Simulation summary

lithium nitrate (LiNO3) in R-3c by Boltzmann equation in r2SCAN+rVV10 → share of the lattice thermal conductivity that is tunnelling between modes at 300 K by the Boltzmann equation in r2SCAN 9.33 %, ratio of the best direction's lattice thermal conductivity to the worst's at 300 K by the Boltzmann equation in r2SCAN 1.08, lattice thermal conductivity in its worst direction at 300 K by the Boltzmann equation in r2SCAN 3.49 W/(m K), mean width of the phonons, as a share of their frequency, at 300 K by the Boltzmann equation in r2SCAN 4.24 %, mean lattice thermal conductivity at 300 K by the Boltzmann equation in r2SCAN 3.58 W/(m K) [experiment: thermal conductivity = 1.35 W/(m K)]
Al2Ga2GeO8 in C2/m by Boltzmann equation in r2SCAN → share of the lattice thermal conductivity that is tunnelling between modes at 300 K by the Boltzmann equation in r2SCAN 1.48 %, ratio of the best direction's lattice thermal conductivity to the worst's at 300 K by the Boltzmann equation in r2SCAN 2.63, lattice thermal conductivity in its worst direction at 300 K by the Boltzmann equation in r2SCAN 13.43 W/(m K), mean width of the phonons, as a share of their frequency, at 300 K by the Boltzmann equation in r2SCAN 0.96 %, mean lattice thermal conductivity at 300 K by the Boltzmann equation in r2SCAN 22.36 W/(m K), mean lattice thermal conductivity in r2SCAN at 300 K in grains of 20 nm 6.78 W/(m K)
HfCa6S8 in Fm-3m by Boltzmann equation in r2SCAN → share of the lattice thermal conductivity that is tunnelling between modes at 300 K by the Boltzmann equation in r2SCAN 6.37 %, ratio of the best direction's lattice thermal conductivity to the worst's at 300 K by the Boltzmann equation in r2SCAN 1.00, lattice thermal conductivity in r2SCAN at 300 K in the worst direction 5.46 W/(m K), mean width of the phonons, as a share of their frequency, at 300 K by the Boltzmann equation in r2SCAN 0.96 %, mean lattice thermal conductivity at 300 K by the Boltzmann equation in r2SCAN 5.46 W/(m K)
PtPb2O4 in P4_2/mbc by Boltzmann equation in r2SCAN (remark: relaxed again into space group Pbam) → share of the lattice thermal conductivity that is tunnelling between modes at 300 K by the Boltzmann equation in r2SCAN 9.22 %, ratio of the lattice thermal conductivity in r2SCAN at 300 K in the best direction to that in the worst 2.63, lattice thermal conductivity in r2SCAN at 300 K in the worst direction 1.46 W/(m K), mean width of the phonons, as a share of their frequency, in r2SCAN at 300 K 2.6 %, mean lattice thermal conductivity at 300 K by the Boltzmann equation in r2SCAN 2.40 W/(m K)
MgAg2GeS4 in P-42m by Boltzmann equation in r2SCAN → share of the lattice thermal conductivity that is tunnelling between modes at 300 K by the Boltzmann equation in r2SCAN 13.51 %, ratio of the best direction's lattice thermal conductivity to the worst's at 300 K by the Boltzmann equation in r2SCAN 1.66, lattice thermal conductivity in its worst direction at 300 K by the Boltzmann equation in r2SCAN 0.82 W/(m K), mean width of the phonons, as a share of their frequency, at 300 K by the Boltzmann equation in r2SCAN 5.25 %, mean lattice thermal conductivity at 300 K by the Boltzmann equation in r2SCAN 1.18 W/(m K)
α-aluminum arsenate by Boltzmann equation in r2SCAN+rVV10 → share of the lattice thermal conductivity that is tunnelling between modes at 300 K by the Boltzmann equation in r2SCAN 7.66 %, ratio of the best direction's lattice thermal conductivity to the worst's at 300 K by the Boltzmann equation in r2SCAN 1.99, lattice thermal conductivity in its worst direction at 300 K by the Boltzmann equation in r2SCAN 4.05 W/(m K), mean width of the phonons, as a share of their frequency, at 300 K by the Boltzmann equation in r2SCAN 1.63 %, mean lattice thermal conductivity in r2SCAN with dispersion forces at 300 K 5.4 W/(m K)
LaNaSe4 in P4/nbm by Boltzmann equation in r2SCAN+rVV10 → share of the lattice thermal conductivity that is tunnelling between modes at 300 K by the Boltzmann equation in r2SCAN 10.00 %, ratio of the best direction's lattice thermal conductivity to the worst's at 300 K by the Boltzmann equation in r2SCAN 2.51, lattice thermal conductivity in its worst direction at 300 K by the Boltzmann equation in r2SCAN 0.78 W/(m K), mean width of the phonons, as a share of their frequency, at 300 K by the Boltzmann equation in r2SCAN 3.20 %, mean lattice thermal conductivity at 300 K by the Boltzmann equation in r2SCAN 1.56 W/(m K)
Zr7Ba2O16 in R-3 by Boltzmann equation in r2SCAN → share of the lattice thermal conductivity that is tunnelling between modes at 300 K by the Boltzmann equation in r2SCAN 13.83 %, ratio of the best direction's lattice thermal conductivity to the worst's at 300 K by the Boltzmann equation in r2SCAN 1.33, lattice thermal conductivity in r2SCAN at 300 K in the worst direction 4.46 W/(m K), mean width of the phonons, as a share of their frequency, at 300 K by the Boltzmann equation in r2SCAN 2.55 %, mean lattice thermal conductivity at 300 K by the Boltzmann equation in r2SCAN 4.95 W/(m K)
GaZn2CuTe4 in I-42m by Boltzmann equation in r2SCAN → share of the lattice thermal conductivity that is tunnelling between modes at 300 K by the Boltzmann equation in r2SCAN 1.04 %, ratio of the best direction's lattice thermal conductivity to the worst's at 300 K by the Boltzmann equation in r2SCAN 1.02, lattice thermal conductivity in its worst direction at 300 K by the Boltzmann equation in r2SCAN 12.05 W/(m K), mean width of the phonons, as a share of their frequency, at 300 K by the Boltzmann equation in r2SCAN 0.99 %, mean lattice thermal conductivity in r2SCAN at 300 K 12.2 W/(m K)
Au3La3Sb4 in I-43d by Boltzmann equation in r2SCAN → share of the lattice thermal conductivity that is tunnelling between modes at 300 K by the Boltzmann equation in r2SCAN 8.88 %, ratio of the best direction's lattice thermal conductivity to the worst's at 300 K by the Boltzmann equation in r2SCAN 1.00, lattice thermal conductivity in its worst direction at 300 K by the Boltzmann equation in r2SCAN 1.51 W/(m K), mean width of the phonons, as a share of their frequency, at 300 K by the Boltzmann equation in r2SCAN 1.63 %, mean lattice thermal conductivity at 300 K by the Boltzmann equation in r2SCAN 1.51 W/(m K)
barium indium tantalate (Ba2InTaO6) in Fm-3m by Boltzmann equation in r2SCAN → share of the lattice thermal conductivity that is tunnelling between modes at 300 K by the Boltzmann equation in r2SCAN 5.70 %, ratio of the best direction's lattice thermal conductivity to the worst's at 300 K by the Boltzmann equation in r2SCAN 1.00, lattice thermal conductivity in its worst direction at 300 K by the Boltzmann equation in r2SCAN 6.64 W/(m K), mean width of the phonons, as a share of their frequency, at 300 K by the Boltzmann equation in r2SCAN 2.08 %, mean lattice thermal conductivity in r2SCAN at 300 K 6.64 W/(m K)
AgCuIn2Se4 in I-4 by Boltzmann equation in r2SCAN+rVV10 → share of the lattice thermal conductivity that is tunnelling between modes at 300 K by the Boltzmann equation in r2SCAN 6.07 %, ratio of the lattice thermal conductivity in r2SCAN with dispersion forces at 300 K in the best direction to that in the worst 1.15, lattice thermal conductivity in r2SCAN with dispersion forces at 300 K in the worst direction 1.65 W/(m K), mean width of the phonons, as a share of their frequency, in r2SCAN with dispersion forces at 300 K 4.2 %, mean lattice thermal conductivity at 300 K by the Boltzmann equation in r2SCAN 1.81 W/(m K)
alumotantite (aluminum tantalate) by Boltzmann equation in r2SCAN → share of the lattice thermal conductivity that is tunnelling between modes at 300 K by the Boltzmann equation in r2SCAN 5.53 %, ratio of the best direction's lattice thermal conductivity to the worst's at 300 K by the Boltzmann equation in r2SCAN 2.04, lattice thermal conductivity in its worst direction at 300 K by the Boltzmann equation in r2SCAN 6.89 W/(m K), mean width of the phonons, as a share of their frequency, in r2SCAN at 300 K 1.2 %, mean lattice thermal conductivity at 300 K by the Boltzmann equation in r2SCAN 11.20 W/(m K) [experiment: AlTaO4 (C2/m): thermal conductivity = 3.9 W/(m K) (polycrystal, 94.5% dense, 298 K, laser flash with DSC heat capacity)]
stannite CuZn2GaSe4 in I-42m by Boltzmann equation in r2SCAN+rVV10 → share of the lattice thermal conductivity that is tunnelling between modes at 300 K by the Boltzmann equation in r2SCAN 1.71 %, ratio of the best direction's lattice thermal conductivity to the worst's at 300 K by the Boltzmann equation in r2SCAN 1.09, lattice thermal conductivity in its worst direction at 300 K by the Boltzmann equation in r2SCAN 10.01 W/(m K), mean width of the phonons, as a share of their frequency, at 300 K by the Boltzmann equation in r2SCAN 1.38 %, mean lattice thermal conductivity at 300 K by the Boltzmann equation in r2SCAN 10.31 W/(m K)
orthorhombic perovskite lanthanum scandate by Boltzmann equation in r2SCAN → share of the lattice thermal conductivity that is tunnelling between modes at 300 K by the Boltzmann equation in r2SCAN 8.00 %, ratio of the best direction's lattice thermal conductivity to the worst's at 300 K by the Boltzmann equation in r2SCAN 1.17, lattice thermal conductivity in its worst direction at 300 K by the Boltzmann equation in r2SCAN 4.71 W/(m K), mean width of the phonons, as a share of their frequency, at 300 K by the Boltzmann equation in r2SCAN 2.60 %, mean lattice thermal conductivity in r2SCAN at 300 K 5.15 W/(m K)
Sc2BaF8 in C2/m by Boltzmann equation in r2SCAN → share of the lattice thermal conductivity that is tunnelling between modes at 300 K by the Boltzmann equation in r2SCAN 20.00 %, ratio of the best direction's lattice thermal conductivity to the worst's at 300 K by the Boltzmann equation in r2SCAN 1.40, lattice thermal conductivity in its worst direction at 300 K by the Boltzmann equation in r2SCAN 2.68 W/(m K), mean width of the phonons, as a share of their frequency, at 300 K by the Boltzmann equation in r2SCAN 4.10 %, mean lattice thermal conductivity in r2SCAN at 300 K 3.16 W/(m K)
Ag2ZnGeS4 in I-42m by Boltzmann equation in r2SCAN+rVV10 → share of the lattice thermal conductivity that is tunnelling between modes at 300 K by the Boltzmann equation in r2SCAN 15.84 %, ratio of the best direction's lattice thermal conductivity to the worst's at 300 K by the Boltzmann equation in r2SCAN 2.15, lattice thermal conductivity in its worst direction at 300 K by the Boltzmann equation in r2SCAN 0.61 W/(m K), mean width of the phonons, as a share of their frequency, at 300 K by the Boltzmann equation in r2SCAN 5.28 %, mean lattice thermal conductivity in r2SCAN with dispersion forces at 300 K 1.08 W/(m K)
pyrochlore gadolinium stannate by Boltzmann equation in r2SCAN → share of the lattice thermal conductivity that is tunnelling between modes at 300 K by the Boltzmann equation in r2SCAN 11.00 %, mean width of the phonons, as a share of their frequency, in r2SCAN at 300 K 3.1 %
ordered CdTe0.75Se0.25 in P-43m by Boltzmann equation in r2SCAN+rVV10 → share of the lattice thermal conductivity that is tunnelling between modes at 300 K by the Boltzmann equation in r2SCAN 4.01 %, ratio of the best direction's lattice thermal conductivity to the worst's at 300 K by the Boltzmann equation in r2SCAN 1.00, lattice thermal conductivity in its worst direction at 300 K by the Boltzmann equation in r2SCAN 3.36 W/(m K), mean width of the phonons, as a share of their frequency, at 300 K by the Boltzmann equation in r2SCAN 3.09 %, mean lattice thermal conductivity at 300 K by the Boltzmann equation in r2SCAN 3.36 W/(m K)
Mg3TeSe2 in Cc by Boltzmann equation in r2SCAN+rVV10 → share of the lattice thermal conductivity that is tunnelling between modes at 300 K by the Boltzmann equation in r2SCAN 1.19 %, ratio of the best direction's lattice thermal conductivity to the worst's at 300 K by the Boltzmann equation in r2SCAN 1.17, lattice thermal conductivity in its worst direction at 300 K by the Boltzmann equation in r2SCAN 8.75 W/(m K), mean width of the phonons, as a share of their frequency, at 300 K by the Boltzmann equation in r2SCAN 0.71 %, mean lattice thermal conductivity at 300 K by the Boltzmann equation in r2SCAN 9.67 W/(m K)
InCdPS in R3m by Boltzmann equation in r2SCAN → share of the lattice thermal conductivity that is tunnelling between modes at 300 K by the Boltzmann equation in r2SCAN 0.37 %, ratio of the best direction's lattice thermal conductivity to the worst's at 300 K by the Boltzmann equation in r2SCAN 1.08, lattice thermal conductivity in its worst direction at 300 K by the Boltzmann equation in r2SCAN 17.53 W/(m K), mean width of the phonons, as a share of their frequency, at 300 K by the Boltzmann equation in r2SCAN 0.62 %, mean lattice thermal conductivity in r2SCAN at 300 K 18.42 W/(m K)
SnPtSe in P2_13 by Boltzmann equation in r2SCAN+rVV10 → share of the lattice thermal conductivity that is tunnelling between modes at 300 K by the Boltzmann equation in r2SCAN 0.75 %, ratio of the best direction's lattice thermal conductivity to the worst's at 300 K by the Boltzmann equation in r2SCAN 1.00, lattice thermal conductivity in its worst direction at 300 K by the Boltzmann equation in r2SCAN 11.99 W/(m K), mean width of the phonons, as a share of their frequency, at 300 K by the Boltzmann equation in r2SCAN 0.39 %, mean lattice thermal conductivity at 300 K by the Boltzmann equation in r2SCAN 11.99 W/(m K), mean lattice thermal conductivity in r2SCAN with dispersion forces at 300 K in grains of 20 nm 2.453 W/(m K)
Mo3N2 in R-3m by Boltzmann equation in r2SCAN → share of the lattice thermal conductivity that is tunnelling between modes at 300 K by the Boltzmann equation in r2SCAN 0.95 %, mean width of the phonons, as a share of their frequency, in r2SCAN at 300 K 1.3 %
In2SnTe in I-42d by Boltzmann equation in r2SCAN+rVV10 → share of the lattice thermal conductivity that is tunnelling between modes at 300 K by the Boltzmann equation in r2SCAN 2.47 %, ratio of the best direction's lattice thermal conductivity to the worst's at 300 K by the Boltzmann equation in r2SCAN 1.13, lattice thermal conductivity in its worst direction at 300 K by the Boltzmann equation in r2SCAN 3.66 W/(m K), mean width of the phonons, as a share of their frequency, at 300 K by the Boltzmann equation in r2SCAN 2.02 %, mean lattice thermal conductivity in r2SCAN with dispersion forces at 300 K 3.97 W/(m K)